First-principles data

formula & space group & system & theory & result & observed \\
\hline
intermetallic Nd$_2$Ni$_2$In & P4/mbm & - & DFT (PBE) & unit-cell parameter a 7.541 Å; lattice constant c 3.819 Å & - \\
GeSiO$_4$ & P2$_1$/c & - & r2SCAN meta-GGA & unit-cell parameter a 5.104 Å; b lattice parameter 4.309 Å; lattice constant c 5.104 Å; crystal density 5.335 g/cm3; mean NN distance 1.783 Å; ∠(a, c) of the conventional cell 114.0 deg & - \\
iridium cobalt platinum silicide (IrCoPtSi$_6$) & P3m1 & under 4.5 GPa pressure & DFT (PBEsol) & unit-cell parameter a 3.906 Å; lattice constant c 9.660 Å; crystal density 7.997 g/cm3; mean NN distance 2.339 Å; average Pt-site bond length (8 nearest neighbors) 2.458 Å & - \\
intermetallic SrNi$_2$Al$_9$ & P6/mmm & - & DFT (PBE) & unit-cell parameter a 7.913 Å; lattice constant c 3.935 Å & - \\
tungsten thallium oxide (W$_3$TlO$_9$) & P6mm & - & DFT (PBE) & unit-cell parameter a 7.480 Å; lattice constant c 3.847 Å; crystal density 8.017 g/cm3; mean NN distance 2.016 Å; smallest first-neighbour distance of thallium 3.097 Å; longest Tl bond length in the first coordination shell 3.097 Å & - \\
PdNiTe4 & P2/m & - & PBE+D3(BJ) & unit-cell parameter a 5.073 Å; b lattice parameter 3.930 Å; lattice constant c 6.871 Å; crystal density 8.189 g/cm3; mean NN distance 2.605 Å; ∠(a, c) of the conventional cell 90.25 deg & - \\
SiGe$_3$N$_4$O$_2$ & P1 & under uniaxial strain of +0.8% in the [010] direction & DFT (PBE) & unit-cell parameter a 5.100 Å; b lattice parameter 5.519 Å; lattice constant c 5.473 Å; crystal density 4.032 g/cm3; mean NN distance 1.747 Å; smallest first-neighbour distance of silicon 1.642 Å & - \\
gallium aluminum nitride (GaAlN$_2$) & P3m1 & - & DFT (PBE) & unit-cell parameter a 3.173 Å; lattice constant c 10.28 Å; crystal density 4.622 g/cm3; mean NN distance 1.925 Å; smallest first-neighbour distance of aluminum 1.909 Å; longest Al bond length in the first coordination shell 1.924 Å & - \\
Hf$_5$NbC$_3$N$_3$ & P3m1 & (0001)-plane biaxial strain: -0.5% & DFT (PBE) & unit-cell parameter a 3.217 Å; lattice constant c 15.87 Å; crystal density 12.41 g/cm3; mean NN distance 2.271 Å; smallest first-neighbour distance of nitrogen 2.277 Å; longest N bond length in the first coordination shell 2.308 Å & - \\
ScGe$_2$GaTe$_5$ & P3m1 & - & rVV10 & unit-cell parameter a 4.177 Å; lattice constant c 17.57 Å; crystal density 5.617 g/cm3; mean NN distance 2.869 Å; smallest first-neighbour distance of scandium 2.918 Å; longest Sc bond length in the first coordination shell 2.983 Å & - \\
strontium zirconium ruthenium oxide (Sr$_2$ZrRuO$_6$) & P4/mmm & under uniaxial strain of -0.5% in the [001] direction & DFT (PBEsol) & unit-cell parameter a 5.695 Å; lattice constant c 3.977 Å; crystal density 5.968 g/cm3; mean NN distance 2.147 Å; smallest first-neighbour distance of ruthenium 1.969 Å; longest Ru bond length in the first coordination shell 1.988 Å & - \\
SnGe$_6$C & P3m1 & under uniaxial strain of +2% in the [0001] direction & r2SCAN meta-GGA & unit-cell parameter a 3.886 Å; lattice constant c 13.11 Å; crystal density 5.488 g/cm3; mean NN distance 2.309 Å; smallest first-neighbour distance of germanium 2.015 Å; longest Ge bond length in the first coordination shell 2.712 Å & - \\
Gd2AlGe6 & C2/m & - & PBE+U & unit-cell parameter a 8.412 Å; b lattice parameter 8.645 Å; lattice constant c 10.59 Å; ∠(a, c) of the conventional cell 102.1 deg & - \\
chromium boride (CrB$_4$) & Immm & - & DFT (PBEsol) & unit-cell parameter a 2.830 Å; b lattice parameter 4.713 Å; lattice constant c 5.467 Å; crystal density 4.338 g/cm3; mean NN distance 1.796 Å; smallest first-neighbour distance of boron 1.724 Å & a = 2.866, b = 4.744, c = 5.477 Å (diffraction, on the paper's own axes); CrB4 (Pnnm): density = 4.25 g/cm³ (theoretical density) \\
hexagonal TaSi$_2$ & - & under uniaxial strain of -1.5% in the [1$\bar{1}$00] direction & r2SCAN meta-GGA & unit-cell parameter a 4.732 Å; lattice constant c 6.570 Å; crystal density 9.190 g/cm3; mean NN distance 2.566 Å; smallest first-neighbour distance of tantalum 2.600 Å; longest Ta bond length in the first coordination shell 2.825 Å & unstrained TaSi2 (C40, P6222): a = 4.77, c = 6.55 Å, density = 9.1 g/cm³ \\
A15 V$_3$Sn & - & - & DFT (PBE) & unit-cell parameter a 4.963 Å; crystal density 7.376 g/cm3; mean NN distance 2.555 Å; smallest first-neighbour distance of vanadium 2.482 Å; longest V bond length in the first coordination shell 3.039 Å & a = 4.96 Å (beta-W type, polycrystal, X-ray diffraction) \\